compound & symmetry & system & functional & remark & result & observed \\
\hline
RuSe₂ & Pnnm & I on the Se site, 6.25% I & HSE03 & - & theoretical widest gap in the density of states around EF 0.737 eV; theoretical HOMO-LUMO energy gap ΔEHL 0.114 eV; M_tot per cell 0.999 μ_B; maximum local spin moment 0.292 μ_B & undoped RuSe2 (pyrite, Pa-3): optical gap 1.0 eV (polycrystal) \\
ordered Mg₀.₅Zn₀.₅F₂ & Cmmm & neutral F vacancy defect (next to 1 Mg and 2 Zn), under -2% of biaxial strain in the (001) plane ({001} on the underlying tetragonal axes), 24-atom cell & TPSS & doubtful: a missing or small moment may come from starting with too little spin, or none & theoretical widest gap in the density of states around EF 3.536 eV; theoretical HOMO-LUMO energy gap ΔEHL 0.000 eV & - \\
rocksalt NaF & Fm3̄m & neutral H interstitial defect, 32-atom cell & HSE06@PBE & doubtful & theoretical widest gap in the density of states around EF 4.211 eV & undoped NaF (Fm-3m): band gap 11.0 eV \\
ordered ZnSe₀.₅S₀.₅ & P4̄m2 & under +2% of biaxial strain in the (001) plane & PBE0@PBE & - & theoretical widest gap in the density of states around EF 3.378 eV; theoretical HOMO-LUMO energy gap ΔEHL 3.378 eV & - \\
ordered Si₀.₇₅Ge₀.₂₅O₂ & C2 & - & HSE06 hybrid DFT & - & theoretical widest gap in the density of states around EF 6.840 eV; theoretical HOMO-LUMO energy gap ΔEHL 6.840 eV & - \\
Al3Ga3PN5 & P1 & S substituting for N (site 4 of 5), 20% S & r2SCAN meta-GGA & - & theoretical widest gap in the density of states around EF 2.010 eV; theoretical HOMO-LUMO energy gap ΔEHL 0.000 eV & - \\
Sc₂InN₃ & Immm & Hf on the Sc site, 1 in 10 & DFT (PBEsol) & - & theoretical widest gap in the density of states around EF 1.057 eV; theoretical HOMO-LUMO energy gap ΔEHL 0.000 eV & - \\
GeSb2Te4 & R3m & B substituting for Ge, 1 in 4 & DFT-LDA & - & theoretical widest gap in the density of states around EF 0.427 eV; theoretical HOMO-LUMO energy gap ΔEHL 0.000 eV & - \\
WS₂ & - & neutral W on the S site in a sheet, 36-atom cell & DFT-LDA & - & theoretical widest gap in the density of states around EF 0.870 eV; theoretical HOMO-LUMO energy gap ΔEHL 0.102 eV & - \\
La3AgSiS7 & P63 & - & DFT (PBEsol) & - & theoretical widest gap in the density of states around EF 1.822 eV; theoretical HOMO-LUMO energy gap ΔEHL 1.822 eV & - \\
YSc₂Al₃N₆ & C2 & neutral native N interstitial, 36-atom cell & HSE06 hybrid DFT & - & theoretical widest gap in the density of states around EF 0.934 eV; theoretical HOMO-LUMO energy gap ΔEHL 0.501 eV; M_tot per cell 0.999 μ_B; maximum local spin moment 0.231 μ_B & - \\
Al₆P₂AsSb₃ & Pmm2 & neutral Al vacancy defect (site 1 of 6), 24-atom cell & r2SCAN meta-GGA & - & theoretical widest gap in the density of states around EF 1.044 eV; theoretical HOMO-LUMO energy gap ΔEHL 0.000 eV & - \\
zincblende Si₀.₅Ge₀.₅ & F4̄3m & - & B3LYP & - & theoretical widest gap in the density of states around EF 1.849 eV; theoretical HOMO-LUMO energy gap ΔEHL 1.849 eV & Si0.5Ge0.5 (alloy, amorphous): optical gap 1.45 eV (film, hydrogenated a-Si,Ge:H, about 50 at.% Ge, glow discharge, Tauc plot) \\
4H-SiC & - & P on the C site (site 2 of 2), 1 in 16 & DFT (PBE) & - & theoretical widest gap in the density of states around EF 1.020 eV; theoretical HOMO-LUMO energy gap ΔEHL 0.000 eV & undoped SiC (4H, P63mc): band gap 3.3 eV (indirect) \\
Zn₂GaAl₃O₈ & R3̄m & Mg on the Zn site, 1 in 4 & HSE06@PBE & - & theoretical widest gap in the density of states around EF 5.367 eV; theoretical HOMO-LUMO energy gap ΔEHL 5.367 eV & - \\
MnIn2O4 & Fd-3m & - & HSE03 & - & theoretical widest gap in the density of states around EF 2.004 eV; theoretical HOMO-LUMO energy gap ΔEHL 2.004 eV; maximum local spin moment 4.531 μ_B & - \\
InGaZnO₄ & R3m & neutral In vacancy defect, 28-atom cell & LAK & - & theoretical widest gap in the density of states around EF 2.006 eV; theoretical HOMO-LUMO energy gap ΔEHL 0.000 eV & undoped InGaZnO4 (R-3m): band gap 3.5 eV (single crystal) \\
hexagonal Li₃P & - & under +2% of biaxial strain in the (0001) plane & HSE06 hybrid DFT & - & theoretical widest gap in the density of states around EF 1.444 eV; theoretical HOMO-LUMO energy gap ΔEHL 1.444 eV & - \\
WSeTe & - & neutral Te vacancy defect in a sheet, 36-atom cell & HSE06@PBE & - & theoretical widest gap in the density of states around EF 1.602 eV; theoretical HOMO-LUMO energy gap ΔEHL 1.602 eV & - \\
spinel CdAl₂O₄ & - & Zn on the Cd site, 1 in 8 & DFT-LDA & - & theoretical widest gap in the density of states around EF 2.737 eV; theoretical HOMO-LUMO energy gap ΔEHL 2.737 eV & - \\
GaAlPAs & R3m & - & DFT-LDA & - & theoretical widest gap in the density of states around EF 1.044 eV; theoretical HOMO-LUMO energy gap ΔEHL 1.044 eV & - \\
orthorhombic tridymite (SiO₂) & C222₁ & - & PBE+D3 & - & theoretical widest gap in the density of states around EF 5.615 eV; theoretical HOMO-LUMO energy gap ΔEHL 5.615 eV & SiO2 (phase not stated): band gap 8.95 eV \\
BiSbSeTe2 & - & Cd substituting for Bi in a sheet, 1 in 4 & HSEsol & - & theoretical widest gap in the density of states around EF 0.999 eV; theoretical HOMO-LUMO energy gap ΔEHL 0.000 eV & - \\
SrSnO₃ & Imma & N on the O site (3-fold site), 1 in 24 & WC & doubtful & theoretical widest gap in the density of states around EF 0.721 eV & undoped SrSnO3 (Pnma): band gap 3.9 eV (powder, 295 K, UV-Vis-NIR reflectance) \\